Simulation summary

Formula & Symmetry & Case & experiment & Functional & Remark & Result \\
\hline
ordered Ga$_{0.5}$Al$_{0.5}$P$_{0.5}$Sb$_{0.5}$ & P3m1 & - & - & DFT (PBEsol) & - & calculated density 4.222 g/cm3; average nearest-neighbour interatomic distance 2.450 angstrom; cell parameter a 4.088 angstrom; lattice constant c 6.779 angstrom; ⟨d$_{NN}$⟩ (P site, 4-fold coordination) 2.440 angstrom \\
ScBiAu$_2$O$_4$ & P$\bar{3}$m1 & biaxially strained by -1.5% in the (0001) plane & - & DFT (PBEsol) & - & strain energy per atom 2.785 meV atom⁻¹; average in-plane stress (σ$_{xx}$ + σ$_{yy}$)/2 (tensile > 0) -1.799 GPa \\
ordered In$_{0.125}$Ga$_{0.625}$Al$_{0.25}$Sb & Cm & - & - & DFT (PBEsol) & - & cell parameter a 29.69 angstrom; lattice parameter b 4.358 angstrom; lattice constant c 7.534 angstrom; calculated density 5.254 g/cm3; average nearest-neighbour interatomic distance 2.660 angstrom; angle β between the conventional lattice vectors a and c 104.7 ° \\
ordered HgSe$_{0.25}$Te$_{0.5}$S$_{0.25}$ & Pm & Pm configuration, 62% heteroatomic pairs & - & PBE+D3 & - & energy measured from that of the Pm ordering with an unlike-pair fraction of 46% 8.947 meV atom⁻¹ \\
tetragonal Ruddlesden-Popper Hf$_2$Sr$_3$O$_7$ & - & - & - & r2SCAN meta-GGA & - & directional harmonic mean hole mass ⟨1/m$_h$*⟩⁻¹ 1.450 m_0 \\
PdNa$_2$C$_2$ & P$\bar{3}$m1 & biaxially strained by +2.4% in the (0001) plane & - & DFT-LDA & doubtful & mean high-frequency relative permittivity 8.142; orientationally averaged refractive index in the long-wavelength limit 2.853 \\
IrCoRuSi$_6$ & Imm2 & - & - & PET-OMat-S (machine-learned potential) & - & VRH shear modulus G 60.78 GPa; E$_{Hill}$ 162.7 GPa; Poisson's ratio (Voigt–Reuss–Hill average) 0.339; polycrystalline longitudinal sound velocity 6.084 km s⁻¹; speed of sound (shear waves, polycrystal) 3.006 km s⁻¹; elastic Debye temperature θ$_D$ 414.1 K \\
Na$_2$CO$_3$ & C2/m & - & volume 11.52 Å³/atom (diffraction) & PET-MAD-S 1.6 (machine-learned potential) & - & mean atomic volume 11.2 Å3/atom \\
Au$_2$LaSi$_2$ & I4/mmm & - & - & PET-OMAD-S (machine-learned potential) & - & heat of formation -0.71 eV per atom \\
CSi7 & Pm & - & - & DFT (PBEsol) & - & B$_0$ 105 GPa \\
Al$_2$Sc$_2$YAs$_5$ & R3m & - & - & MACE-MPA-0 (machine-learned potential) & - & VRH shear modulus G 36.55 GPa; E$_{Hill}$ 95.09 GPa; C11 128.8 GPa; C12 50.25 GPa; C13 54.35 GPa; C33 142.6 GPa \\
W3VS5Se3 & P3m1 & +2% biaxial strain in the (0001) plane & - & rev-vdW-DF2 & - & strain perpendicular to the (0001) plane -0.864 % \\
rutile HfO$_2$ & P4$_2$/mnm & at 12 GPa & HfO2 (P21/c) at ambient pressure: volume 11.53 Å³/atom (diffraction) & DFT (PBE) & - & mean atomic volume 12.1 Å3/atom \\
ordered CGe$_{0.5}$Si$_{0.5}$ & R3m & - & - & DFT (PBEsol) & - & mean atomic volume 11.2 Å3/atom \\
ilmenite-type SnMgO$_3$ & R$\bar{3}$ & at 3 GPa & SnMgO3 (phase not stated): optical gap 3.38 eV (film, direct allowed, spray-deposited from 1:1 Mg:Sn solution, annealed at 500 C, Tauc plot) & PBE+D3(BJ) & - & theoretical band gap E$_g$ 2.56 eV \\
CrBrCl & P4/nmm & - & - & DFT (PBE) & without LO-TO splitting & top zone-centre optical mode 190 cm-1 \\